We ran DFT (PBE) on ScGaN2 [C2/m] (+3% biaxial strain in the (001) plane) and found that its computed direct gap Eg,dir is 1.230 eV.

When C54 titanium disilicide [No. 70] (uniaxially strained by +1.2% along [010]) is calculated with PW91 (remark: doubtful: the average over energy may be far from the value at the Fermi level itself, and can even change the other way), the near-Fermi-level density of states (DOS, window half-width ≈ 0.2 eV) is 0.375 states/eV per atom.

We ran RPBE on Cu4SiCO6 [No. 5] and found that its atomic volume is 15.3 Å³/atom.

We ran DFT (PBE) on CePt2Si2 [No. 129] and found that its enthalpy of formation is -1.09 eV per atom.

We ran PW91 on SiIn [No. 119] and found that its near-Fermi-level density of states (DOS, window half-width ≈ 0.2 eV) is 0.498 states/eV per atom and its mean magnitude of the group velocity on the Fermi surface is 10.03 10⁵ m/s.

We ran DFT (LDA) on CdZnGa4O8 [F-43m] (remark: doubtful) and found that its hole conductivity effective mass (directional harmonic mean) is 1.843 m0.

We ran LDA (VWN) on FeOCl-type zirconium nitride bromide (remark: doubtful) and found that its conduction-band effective mass is 0.45 m0.

When YScB2O6 [R-3] (+2% biaxial strain in the (0001) plane) is calculated with DFT (r2SCAN), the hole conductivity effective mass (directional harmonic mean) is 1.759 m0, the E_strain is 7.488 meV atom⁻¹ and the average of the two in-plane principal stresses (tension taken as positive) is 5.976 GPa.

When a 2D form of hafnium nitride bromide (+1% in-plane biaxial strain) is calculated with PBE0@PBE, the computed band-gap energy is 3.88 eV.

We ran MACE-MPA-0 (machine-learned potential) on CsV2P2 [No. 139] and found that its enthalpy of formation is -0.54 eV per atom.

When elemental iron [No. 139] (uniaxially strained by -1.6% along [100]) is calculated with DFT (PBEsol), the magnetic moment is 0.00 μB per atom. In experiments on Fe (bct, I4/mmm), the saturation moment per atom is 2.2 μB (40 K, 0.8 nm film on MgO(001), Au capped, polarised neutron reflection).

When In5GaN6 [No. 156] (uniaxially strained by -1% along [11-20]) is calculated with PET-OMat-S (machine-learned potential), the atomic volume is 15.3 Å³/atom.

When zinc-blende gallium monophosphide ([110] axis strained by +2%, remaining dimensions unchanged) is calculated with DFT (PBEsol), the mean nearest-neighbor separation is 2.365 angstrom, the shortest Ga–neighbor distance in the first coordination shell is 2.365 angstrom and the first-shell Ga bond distance (max.) is 2.380 angstrom.

We ran DFT (LDA) on Mg2TiMnO6 [No. 123] (remark: not the ground state) and found that its magnetic moment is 0.30 μB per atom.

When Ta2O4S [No. 12] is calculated with SevenNet-0 (machine-learned potential), the GH is 38.60 GPa, the E_Hill is 104.1 GPa, the Poisson's ratio (Hill) is 0.348, the longitudinal wave velocity of the polycrystalline aggregate is 5.699 km/s, the transverse elastic wave velocity in the polycrystal is 2.751 km/s and the Debye temperature from elastic constants is 332.1 K.

We ran WC on Li2VNbO6 [No. 225] (remark: doubtful: it includes the strain energy of another functional's geometry) and found that its enthalpy of formation is -2.30 eV per atom.

We ran DFT (PBEsol) on TaVNbCN2 [No. 38] and found that its computed band-gap energy is 0.00 eV.

When tantalum(IV) oxide [No. 225] (pressurized to 6 GPa) is calculated with DFT (PBE), the atomic volume is 10.2 Å³/atom. Experimentally, TaO2 (I41/a) at ambient pressure has a volume of 11.31 Å³/atom (diffraction).

When Ta2Nb4AsP5 [No. 8] (uniaxially strained by -1% along [010]) is calculated with DFT (PBEsol), the atomic volume is 15.7 Å³/atom.

When ordered AlP0.25As0.75 [No. 156] is calculated with DFT (PBEsol), the computed band-gap energy is 1.55 eV.

We ran MACE-MPA-0 (machine-learned potential) on SrSn2As2 [No. 166] (under biaxial strain of -1.6% in the (0001) plane) and found that its atomic volume is 28.0 Å³/atom. In the lab, unstrained SrSn2As2 (R-3m) shows a volume of 27.27 Å³/atom (diffraction).

We ran PET-OMat-S (machine-learned potential) on TaNb2C3 [Amm2] and found that its GH is 92.42 GPa and its E_Hill is 248.6 GPa.

We ran DFT (PBE) on Pt2Te3 [No. 166] (uniaxially strained by +1.2% along [0001]) and found that its near-Fermi-level density of states (DOS, window half-width ≈ 0.2 eV) is 0.278 states/eV per atom.

When SrAl2PbO6 [P4/mmm] is calculated with SCAN, the near-Fermi-level density of states (DOS, window half-width ≈ 0.2 eV) is 0.535 states/eV per atom.